Calculated properties

At the PET-MAD-S 1.6 (machine-learned potential) level, monoclinic Al6PAs5 in Pm, #6 shows an atomic volume of 22.5 Å³/atom.
At the GFN1-xTB (tight binding) level, trigonal Ga2PAs in P3m1, #156 shows an atomic volume of 23.2 Å³/atom.
According to PBE, cubic Ca3MgF8 in Pm-3m, #221 has an atomic volume of 13.1 Å³/atom.
According to PBE, cubic Sc4AlRu3 in Im-3m, #229 has an atomic volume of 17.2 Å³/atom.
At the PBEsol level, CoFe2O4 in Fd-3m shows an atomic volume of 9.2 Å³/atom.
At the PBEsol level, cubic TaV3 in Fm-3m, #225 shows an atomic volume of 14.2 Å³/atom.
According to PBE, hexagonal zinc(II) sulfide has an atomic volume of 20.3 Å³/atom. In experiments on it, the volume is 19.81 Å³/atom (diffraction).
At the r2SCAN level, tetragonal Ba2HfPbO6 in P4/mmm, #123 shows an atomic volume of 15.1 Å³/atom.
According to revPBE+D3(BJ), cubic mercuric telluride in F-43m, #216 has an atomic volume of 34.8 Å³/atom. As measured, HgTe (F-43m) has a volume of 33.70 Å³/atom (diffraction).
According to PBE, K2Li8TaNbO10 in P1 has an atomic volume of 11.2 Å³/atom.
According to PBE, trigonal Al2NAs in P3m1, #156 has an atomic volume of 16.3 Å³/atom.
At the r2SCAN level, trigonal InAl2N2P in P3m1, #156 shows an atomic volume of 15.2 Å³/atom.
At the r2SCAN level, TaNb2N3 in R32 shows an atomic volume of 10.8 Å³/atom.
According to PBE, Cs2InAlCl6 in Fm-3m has an atomic volume of 32.0 Å³/atom.
According to r2SCAN, monoclinic Sn2Si3Ge11 in Pm, #6 has an atomic volume of 23.7 Å³/atom.
According to SevenNet-l3i5 (machine-learned potential), rhombohedral Al3InN2P2 in R3m, #160 has an atomic volume of 16.2 Å³/atom.
At the PBEsol level, monoclinic MnFeCoPd3Ni6 in Pm, #6 shows an atomic volume of 11.8 Å³/atom.
At the rev-vdW-DF2 level, rhombohedral GeSb2SeTe3 in R3m, #160 shows an atomic volume of 29.9 Å³/atom.
According to PBEsol, Ag2PdH4 in I4/mmm has an atomic volume of 10.3 Å³/atom.
According to PBEsol, tetragonal LaScSb in I4/mmm, #139 has an atomic volume of 27.6 Å³/atom.
At the MACE-MPA-0 (machine-learned potential) level, trigonal MgCdSSe in P3m1, #156 shows an atomic volume of 26.7 Å³/atom.
According to PBEsol, Ga2Al4As2PSb3 in Pm has an atomic volume of 25.3 Å³/atom.
At the PET-OMat-S+D3(BJ) (machine-learned potential) level, antifluorite potassium selenide shows an atomic volume of 36.8 Å³/atom. As measured, K2Se (Fm-3m) has a volume of 37.69 Å³/atom (diffraction).
At the PET-MAD-S 1.6 (machine-learned potential) level, trigonal lithium aluminum disulfide in P3m1, #156 shows an atomic volume of 19.8 Å³/atom.
At the PBE level, cubic Ta6HgSn in Pm-3, #200 shows an atomic volume of 18.8 Å³/atom.
According to LDA, monoclinic Pd2PtCo3O6 in C2/m, #12 has an atomic volume of 9.8 Å³/atom.
At the PBEsol level, rock salt calcia shows an atomic volume of 13.6 Å³/atom. Measurements on CaO (Fm-3m) find a volume of 13.97 Å³/atom (293 K, diffraction).
At the PBE level, monoclinic CsCrP2Te7 in C2, #5 shows an atomic volume of 40.2 Å³/atom.
At the GFN1-xTB (tight binding) level, cubic Al3GaP4 in P-43m, #215 shows an atomic volume of 21.7 Å³/atom.
At the EAM (force field) level, orthorhombic Co2Ni3CuAl6 in Pmm2, #25 shows an atomic volume of 13.3 Å³/atom.
At the PBE+D3(BJ) level, monoclinic BiSbSe3 in C2/m, #12 shows an atomic volume of 26.6 Å³/atom.
At the CHGNet 0.3.0 (machine-learned potential) level, InGaAsSb in R3m (remark: doubtful: it relaxed to a cell whose proportions differ from the given one's by over 8%) shows an atomic volume of 29.3 Å³/atom.